First-principles data

| Formula | Space group | Case | Functional | Remark | Result | expt. |
|---|---|---|---|---|---|---|
| BaSrCaH4Cl2 | P4/nmm | - | an optimally tuned hybrid (PBE-based, with a spin-orbit correction) | - | offset of the lowest direct gap above the band gap, calculated with the optimally tuned hybrid 0.10 eV | - |
| SnV4O12 | C2 | - | DFT-HSE06 | - | theoretical smallest direct band-gap energy Eg,dir 4.34 eV; bandgap calculated with spin–orbit coupling (SOC) 4.22 eV | - |
| cobalt(II) chromate | Cmcm | - | r2SCAN+U | - | density 4.07 g/cc; decomposition energy (negative if stable) -36 meV/atom | CoCrO4 (phase not stated): density 4 g/cm³ (298 K) |
| triclinic niobium trisulfide | - | (001) surface plane | r2SCAN+rVV10 | - | valence band maximum below the vacuum level 5.08 eV | - |
| Cd15Be4InS20 | P1 | - | r2SCANh | - | formation energy -0.87 eV atom⁻¹ | - |
| In2Ga4SeS5 | Cc | (027) surface plane | r2SCAN+rVV10 | perhaps lowered by a distortion | specific surface energy 0.67 J/m² | - |
| MgZrN2 | R-3m | neutral missing nitrogen atom, N-rich | DFT-r2SCAN | - | ΔEf 3.75 eV | - |
| In14AlSb3As12 | P1 | - | DFT-HSE06 | - | volume per atom 29.3 Å³ per atom | - |
| GdHg7Zn8PSe8S7 | Cm | - | r2SCAN+rVV10 | - | volume per atom 23.6 Å³ per atom | - |
| yttrium(III) chloride | P63/mmc | - | r2SCAN+D4 | - | density 2.46 g/cc | YCl3 (C2/m): density 2.67 g/cm³ |
| CsThAu2Sb2 | P63/mmc | (0001) surface plane | DFT-r2SCAN | - | specific surface energy 0.34 J/m² | - |
| tetragonal Zr2Fe | - | - | DFT-r2SCAN | - | volume per atom 19.0 Å³ per atom | volume 19.01 Å³/atom (diffraction) |
| LiW3O9F | Cc | - | DFT-r2SCAN | - | density 6.71 g/cc; decomposition energy (negative if stable) 22 meV/atom; E_coh per atom 6.12 eV atom⁻¹ | LiW3O9F (orthorhombic bronze): density 6.79 g/cm³ (X-ray density) |
| hydroxylherderite (CaBe(PO4)(OH)) | - | - | DFT-r2SCAN | - | formation energy -2.71 eV atom⁻¹ | - |
| Rb2BaCa2ThO6 | C2/m | - | HSEsol | - | theoretical Eg 4.40 eV | - |
| ordered Mg0.2Cd0.8O | I4/m | - | NEVPT2 | - | d–d excitation energy to the ³T_2(F) state of nickel(II) 0.93 eV; Ni²⁺ ³A_2 → ³T_1(F) transition energy 1.62 eV; Ni(II) ³T1(P) d–d band energy 3.23 eV | - |